DFT results

hexagonal Al5C3N [P63/mmc, no. 194] / GW (G0W0 from r2SCAN) / theoretical band-gap energy 2.65 eV; vs experiment: Al5C3N (alloy, P63/mmc): band gap 2.2 eV
tetragonal Al2BiAs [I-42d, no. 122] / AMSET without the carriers' screening of phonons (r2SCAN's bands fitted to HSE06's, with spin-orbit coupling) / relative contribution of polar optical phonons to electron scattering in the pure crystal at 600 K 89 % / n-type power factor anisotropy at 600 K (AMSET, best-axis peak over worst-axis value at the same doping) 1.7 / (S²σ)_max along the best-performing axis (n-type, T = 600 K, AMSET) 42.5 μW/(cm K²) / electrical conductivity at an electron concentration of 10¹⁹ cm⁻³ and 600 K (AMSET) 162 S/cm / AMSET-calculated mobility at 600 K for an electron concentration of 10¹⁹ cm⁻³ 101 cm²/Vs
tetragonal YTa2Al4 [I4/mmm, no. 139] / r²SCAN / ΔH_f -0.43 eV/atom
CaCu2V2O8 [P21/c] / r2SCAN+U / bulk modulus K 75 GPa
BiGaSe3 [P21/m] / AMSET without the carriers' screening of phonons (r2SCAN's bands fitted to HSE06's, with spin-orbit coupling) / AMSET-calculated electron mobility μ_e at 600 K 14 cm²/Vs / n-type PF_max at 600 K calculated with AMSET 4.9 μW/(cm K²) / n-type Seebeck coefficient S (10¹⁹ cm⁻³, 600 K, AMSET) -350 uV/K / maximum figure of merit zT under electron doping at 600 K using an assumed lattice thermal conductivity 0.26 / electron drift mobility along the second-best axis at T = 600 K from AMSET 12 cm²/Vs / electron POP scattering rate at 600 K (undoped crystal) 219.8 per ps
tetragonal Pr4SiTe3 [I4/mmm, no. 139] / r2SCAN, with independent particles / k_film(365 nm) 1.23 / Re(ñ) of the film at 365 nm 2.66
cubic Ca2RuH6 [Fm-3m, no. 225], temperature: 300, mass of: Ru, mass: 190.2 / Boltzmann equation in r2SCAN, with Ru's mass set to 190.2 / κ_l,avg (300 K, BTE, r2SCAN, mass of one element modified) 13.60 W/m-K / maximum directional κ_L at 300 K from the r2SCAN phonon Boltzmann transport equation with one element's mass modified 13.60 W/m-K / r2SCAN BTE phonon thermal conductivity κ_ph in the direction of poorest heat conduction at 300 K, with one element assigned a different mass 13.60 W/m-K / r2SCAN-BTE phonon thermal conductivity anisotropy factor (highest/lowest direction) at 300 K after changing the atomic mass of one element 1.00 / r2SCAN BTE isotope-pure κ_ph at T = 300 K, averaged over directions, with one element assigned a different mass 14.84 W/m-K / mean phonon Γ/ω at 300 K (r2SCAN BTE, atomic mass of one species altered) 1.64 %
Ag3Sb [Pmmn] / r²SCAN / bulk modulus K 84 GPa
cubic Ti6Co7Al16 [Fm-3m, no. 225], (331) surface plane / r²SCAN / γ_surf 2.09 J m⁻²
triclinic BaGa2SiS6 [P1, no. 1] / r²SCAN / ΔH_f -1.23 eV/atom
chalcopyrite CuBSe2, temperature: 300 / HSE / largest principal value of the lattice thermal conductivity tensor at 300 K (HSE06, phonon BTE) 6.98 W/m-K / average isotopically pure lattice thermal conductivity at 300 K (BTE, HSE06) 6.73 W/m-K / four-phonon scattering rate normalized to the total rate for heat-carrying phonons at 300 K (BTE at the HSE06 level) 7.0 % / phonon mean free path at which the normalized cumulative κ_L reaches 0.5 (BTE with HSE06, T = 300 K) 101.3 nm / HSE06 lattice thermal conductivity in the a direction at 300 K from the phonon BTE 6.19 W/m-K / b-axis lattice thermal conductivity at 300 K (HSE06, phonon BTE) 6.19 W/m-K
tetragonal Ti2Sn3 [P4/m, no. 83] / r²SCAN / root-mean-square band velocity at E_F 1.86 10⁵ m/s / plasma energy along the a direction 1.91 eV / b-axis plasma frequency 1.91 eV / c-axis plasma energy ħω_p 1.93 eV